Q: What does r²SCAN give for Ca3SbN [P63/mmc]?
A: The atomic volume is 23 Å3/atom.
Experimentally, Ca3SbN (Pm-3m) has a volume of 22.87 Å³/atom (diffraction).